DFT results

monoclinic LaNF (No. 12)
functional: r²SCAN+rVV10
calculated band gap: 0.65 eV

trigonal HgMg2F6 (No. 162)
functional: HSE06
calculated band gap: 5.01 eV

trigonal CeLa2As3 (No. 164)
functional: HSE06
calculated band gap: 0.00 eV

orthorhombic CuLi5N2 (No. 47)
functional: HSE06
calculated band gap: 1.07 eV

La3Au3Sb4 (I-43d)
functional: PBEsol
calculated band gap: 0.58 eV
experimental value: band gap 0.15 eV (polycrystal, optical reflectivity)

monoclinic Mg2H13B3 (No. 9)
functional: DD-RSH-CAM
calculated band gap: 10.16 eV

monoclinic Mn2RbI5 (No. 5)
functional: HSE06
calculated band gap: 4.31 eV

orthorhombic ZnCuBS3 (No. 20)
functional: an optimally tuned hybrid with spin-orbit coupling
calculated band gap: 3.30 eV

orthorhombic Fe2BaOSe2 (No. 59)
functional: r2SCAN
calculated band gap: 1.15 eV

triclinic AuCaF7 (No. 2)
functional: HSE06
calculated band gap: 3.95 eV

cubic Pb2K2O3 (No. 199)
functional: HSE06
calculated band gap: 2.34 eV

MnFe2O3 (P-4m2)
functional: r²SCAN+U
calculated band gap: 1.63 eV

monoclinic CrFe5O8 (No. 12)
functional: r²SCAN+U
calculated band gap: 0.84 eV

trigonal Mo2AlKO8 (No. 164)
functional: HSE06
calculated band gap: 5.42 eV

cubic perovskite SrGeO3
functional: HSE06
calculated band gap: 2.13 eV
experimental value: band gap 2.7 eV (cubic perovskite)

NaTl2BiF6 (Fm-3m)
functional: DD-r²SCANH with spin-orbit coupling
calculated band gap: 6.32 eV

cubic Sc2Cd3Si3O12 (No. 230)
functional: r2SCAN
calculated band gap: 3.64 eV

orthorhombic Bi2Ca2Ra (No. 36)
functional: HSE06
calculated band gap: 1.00 eV

Ti6Nb2Se (P-62m)
functional: r²SCAN+rVV10
calculated band gap: 0.00 eV

monoclinic TlLi3O2 (No. 5)
functional: r²SCANh
calculated band gap: 2.01 eV

orthorhombic Lu3O4Cl (No. 63)
functional: DD-r²SCANH with spin-orbit coupling
calculated band gap: 6.91 eV

tetragonal Al2PtRh2 (No. 123)
functional: r2SCAN
calculated band gap: 0.00 eV

rhombohedral La2Li3N3 (No. 166)
functional: r2SCAN
calculated band gap: 1.15 eV

zinc-blende AlAs (F-43m)
functional: HSE06
calculated band gap: 2.10 eV
experimental value: band gap 2.15 eV (300 K)